Q: What does DFT-r2SCAN give for VHf$_{7}$Si$_{8}$ (space group Pmmm)?
A: The enthalpy of formation is -0.40 eV atom⁻¹.

Q: What does DFT (LDA) give for CaCuV$_{4}$O$_{12}$ (space group P$\bar{1}$) (remark: doubtful: it includes the strain energy of another functional's geometry)?
A: The enthalpy of formation is -2.45 eV atom⁻¹.

Q: What does SevenNet-l3i5 (machine-learned potential) give for FePtNi2 (space group R-3m)?
A: The enthalpy of formation is 0.03 eV atom⁻¹.

Q: What does rVV10 give for BaSnO$_{2}$ (space group P4mm)?
A: The enthalpy of formation is -2.09 eV atom⁻¹.

Q: What does DFT-r2SCAN give for cubic La2O3 (space group Ia-3) (remark: doubtful: it includes the strain energy of another functional's geometry)?
A: The enthalpy of formation is -3.76 eV atom⁻¹.
When La2O3 (hexagonal, P-3m1) is measured, the formation enthalpy is -428.7 kcal/mol, or -3.718 eV/atom (298.15 K).

Task: estimate the PBE+D3(BJ) result for BaCl$_{2}$ (barium dichloride) (space group P$\bar{3}$m1).
Answer: enthalpy of formation -2.61 eV atom⁻¹
Experimentally, BaCl2 (Pnma) has a formation enthalpy of -858.6 kJ/mol.

Q: What does DFT (LDA) give for Fe$_{7}$Co (space group Cmmm) (remark: doubtful: it includes the strain energy of another functional's geometry)?
A: The enthalpy of formation is 0.08 eV atom⁻¹.

Q: What does DFT-PBE give for AgBO$_{2}$ (silver metaborate) (space group I$\bar{4}$2d)?
A: The enthalpy of formation is -1.38 eV atom⁻¹.

Q: What does revPBE give for HfNb3O8 (space group C2/m) (remark: doubtful: it includes the strain energy of another functional's geometry)?
A: The enthalpy of formation is -2.52 eV atom⁻¹.

Task: estimate the DFT-PBE result for PdAuSn$_{6}$Bi$_{2}$ (space group C2) (remark: doubtful: it includes the strain energy of another functional's geometry).
Answer: enthalpy of formation -0.06 eV atom⁻¹

Task: estimate the rev-vdW-DF2 result for ReMo$_{3}$Se$_{8}$ (space group Imm2).
Answer: enthalpy of formation -0.50 eV atom⁻¹

Task: estimate the DFT-PBE result for Ge3Si3N8 (space group R-3m) (remark: doubtful: it includes the strain energy of another functional's geometry).
Answer: enthalpy of formation -0.46 eV atom⁻¹

Task: estimate the MACE-MPA-0 (machine-learned potential) result for TiTaSiGe (space group Pmmm).
Answer: enthalpy of formation -0.32 eV atom⁻¹

Task: estimate the DFT-r2SCAN result for AlSb (aluminium antimonide) (space group P4/mmm).
Answer: enthalpy of formation 0.31 eV atom⁻¹
Experiment gives AlSb (cubic, F-43m) a formation enthalpy of -50.2 kJ/mol (298 K).

Q: What does DFT (LDA) give for PbSnS$_{2}$ (space group P2$_{1}$/c)?
A: The enthalpy of formation is -0.58 eV atom⁻¹.

Task: estimate the rSCAN result for Nb$_{3}$AsP$_{2}$ (space group Imm2) (remark: doubtful: it includes the strain energy of another functional's geometry).
Answer: enthalpy of formation -1.01 eV atom⁻¹

Q: What does PET-OMat-S (machine-learned potential) give for MoSiC$_{2}$ (space group P3m1)?
A: The enthalpy of formation is 0.17 eV atom⁻¹.

Task: estimate the DFT-PBEsol result for K2CuMnF6 (space group Fm-3m).
Answer: enthalpy of formation -2.37 eV atom⁻¹

Task: estimate the DFT (LDA) result for SnZnO2 (space group P4mm) (remark: doubtful: it includes the strain energy of another functional's geometry).
Answer: enthalpy of formation -1.39 eV atom⁻¹

Task: estimate the PET-MAD-S 1.6 (machine-learned potential) result for In$_{2}$AlGaAs$_{3}$Sb (space group Amm2) (Amm2 ordered phase, 50% dissimilar pairs).
Answer: enthalpy of formation -0.36 eV atom⁻¹

Q: What does PBE+U give for Sr$_{5}$Mn$_{4}$CO$_{13}$ (space group Pm)?
A: The enthalpy of formation is -2.60 eV atom⁻¹.

Task: estimate the SevenNet-0+D3(BJ) (machine-learned potential) result for wurtzite CdSe (space group P63mc).
Answer: enthalpy of formation -0.57 eV atom⁻¹
Experiment gives it a formation enthalpy of -143 kJ/mol (298 K, experimental value quoted from handbooks).

Task: estimate the WC result for wurtzite germanium carbide (wurtzite input cell) (remark: doubtful: it includes the strain energy of another functional's geometry).
Answer: enthalpy of formation 0.43 eV atom⁻¹

Q: What does PET-OMAD-S (machine-learned potential) give for BiSbSe$_{3}$ (space group R3m)?
A: The enthalpy of formation is 0.01 eV atom⁻¹.

Task: estimate the DFT (LDA) result for TiTaRuCo (space group P4mm) (remark: doubtful).
Answer: enthalpy of formation -0.40 eV atom⁻¹

Q: What does DFT (LDA) give for TaC (tantalum(IV) carbide) (space group P$\bar{6}$2m)?
A: The enthalpy of formation is -0.14 eV atom⁻¹.
Experimentally, TaC (rock-salt, Fm-3m) has a formation enthalpy of -144.8 kJ/mol, or -0.7504 eV/atom (298 K).

Task: estimate the RPBE result for KBiHf$_{2}$O$_{6}$ (space group Pmm2) (remark: doubtful: it includes the strain energy of another functional's geometry).
Answer: enthalpy of formation -2.45 eV atom⁻¹

Task: estimate the DFT-PBE result for Ag3Cu2NiSn2 (space group Pm) (remark: doubtful: it includes the strain energy of another functional's geometry).
Answer: enthalpy of formation 0.11 eV atom⁻¹

Task: estimate the DFT-PBEsol result for CuAu-ordered Ga$_{2}$AsSb (space group P$\bar{4}$m2).
Answer: enthalpy of formation -0.19 eV atom⁻¹

Task: estimate the DFT-r2SCAN result for In$_{4}$GaAs$_{2}$Sb$_{3}$ (space group I$\bar{4}$m2).
Answer: enthalpy of formation -0.26 eV atom⁻¹

Task: estimate the DFT-PBE result for SrFCl (space group P4/nmm).
Answer: enthalpy of formation -3.26 eV atom⁻¹

Task: estimate the DFT (LDA) result for NbW3Se8 (space group Pm) (remark: doubtful: it includes the strain energy of another functional's geometry).
Answer: enthalpy of formation -0.57 eV atom⁻¹